Simulation summary

When Cu$_{2}$S (cuprous sulfide) (#96) is calculated with PBEsol, the cell volume per atom is 14.1 Å³/atom. Experiment gives Cu2S (P43212) a volume of 15.02 Å³/atom (diffraction).